{"compound": "orthorhombic Cs2 I4 Pd1", "space_group": "No. 71", "method": "r2SCAN+rVV10", "volume [Å³/atom]": 53.2}
{"compound": "BaCaTi2O6", "space_group": "Pmc21", "method": "r2SCAN+rVV10", "volume [Å³/atom]": 12.1}
{"compound": "Ca7SCl12", "space_group": "R-3", "method": "r2SCAN", "volume [Å³/atom]": 29.2}
{"compound": "orthorhombic Br1 H3 I2 Sr3", "space_group": "No. 25", "method": "r2SCAN+rVV10", "volume [Å³/atom]": 24.2}
{"compound": "tetragonal Fe4 Os2 Si3 Ti3", "space_group": "No. 139", "method": "r2SCAN", "volume [Å³/atom]": 12.1}
{"compound": "rhombohedral Cl6 Th1 Tl2", "space_group": "No. 148", "method": "r2SCAN+rVV10", "volume [Å³/atom]": 30.8}
{"compound": "monoclinic Cu2 Pd1 Yb2 Zn4", "space_group": "No. 12", "method": "r2SCAN", "volume [Å³/atom]": 16.6}
{"compound": "monoclinic ordered Zr1.25Ti0.75GeO6", "space_group": "No. 5", "method": "r2SCAN", "volume [Å³/atom]": 10.4}
{"compound": "HfSiTe", "space_group": "P4/nmm", "method": "rev-vdW-DF2", "volume [Å³/atom]": 21.9, "observed": "volume 21.84 Å³/atom (diffraction)"}
{"compound": "Cs2ZrI2Cl4", "space_group": "I4/mmm", "method": "r2SCAN+rVV10", "volume [Å³/atom]": 35.2}
{"compound": "trigonal In1 O6 Sb1 Sn1", "space_group": "No. 149", "method": "HSE06", "volume [Å³/atom]": 12.2}
{"compound": "cubic Ba1 Pt1 Sr1", "space_group": "No. 216", "method": "r2SCAN", "volume [Å³/atom]": 35.7}
{"compound": "rhombohedral B2 Bi1 S6 Sc1", "space_group": "No. 148", "method": "r2SCAN+rVV10", "volume [Å³/atom]": 20.8}
{"compound": "tetragonal Bi4 Hg3 Na2 Pb1", "space_group": "No. 123", "method": "r2SCAN+rVV10", "volume [Å³/atom]": 27.7}
{"compound": "trigonal Sb1 Te2", "space_group": "No. 164", "method": "vdW-DF3-opt2", "volume [Å³/atom]": 32.0}
{"compound": "monoclinic F3 Ge1 K1", "space_group": "No. 11", "method": "HSE06+D3", "volume [Å³/atom]": 17.9}